DFT results

## RbKAg$_{2}$Se$_{2}$ (space group P4mm)
DFT (r2SCAN) results
volume: 27.3 Å³ per atom

## NiAs-type MgO (space group P63/mmc)
DFT (PBEsol) results
volume: 9.6 Å³ per atom
expt.: MgO (Fm-3m): volume = 9.28 Å³/atom (77 K, diffraction)